Simulation summary

| Formula | Space group | System | Functional | Remark | Calculated band gap [eV] | experimental value |
|---|---|---|---|---|---|---|
| Pt1 S4 V1 | No. 12 | - | r2SCAN+rVV10 | - | 0.00 | - |
| Ge2 Nb2 Ni1 (100) surface | No. 12 | 12.8-Å-thick slab | DFT-HSE06 | - | 0.00 | - |
| Cd1 Sn4 Te5 (110) surface | No. 79 | 13.9-Å-thick slab | DFT-PBEsol | - | 0.00 | - |
| Ni2 Te1 Y2 | No. 187 | - | PBEsol+DMFT | - | 0.00 | - |
| Os2 U1 | No. 194 | - | r2SCAN+rVV10 | - | 0.00 | - |
| Cu1 Ge2 Ir1 La1 | No. 119 | - | DFT-HSE06 | - | 0.00 | - |
| Ca1 Ni1 Sb2 | No. 129 | - | DFT-HSE06 | - | 0.00 | - |
| Cu2 In2 S3 Se1 | No. 5 | - | TM | doubtful: the gap is so narrow that the bands may be crossed or inverted | 0.11 | CuInS1.5Se0.5 (alloy, I-42d): band gap = 1.3 eV (film, spray pyrolysis) |
| perovskite GdVO₃ (100) surface | - | 11.2-Å-thick slab | DFT-r2SCAN | not the ground state; doubtful: so small a gap may close between the k-points | 0.07 | - |
| Mo1 Ni2 Zn1 | No. 123 | - | DFT (LDA) | - | 0.00 | - |
| fergusonite dysprosium niobate | - | - | DFT-HSE06 | - | 5.07 | band gap = 4.93 eV (monoclinic fergusonite, powder, UV-vis diffuse reflectance) |
| Pb4 S1 Se4 Sn1 (110) surface | No. 12 | 8.1-Å-thick slab | DFT-PBEsol | - | 0.82 | - |
| In1 S1 Te1 (010) surface | No. 14 | 10.4-Å-thick slab | DFT-r2SCAN | - | 1.14 | - |
| barium thioaluminate (BaAl₂S₄) | No. 125 | - | DFT (LDA) | - | 3.62 | BaAl2S4 (cubic, Pa-3): band gap = 4.1 eV |
| Bi1 C1 Sb1 Y4 | No. 63 | - | DFT-HSE06 | - | 0.00 | - |
| Co1 Ni1 Zr2 (010) surface | No. 11 | 6.0-Å-thick slab | DFT-HSE06 | - | 0.00 | - |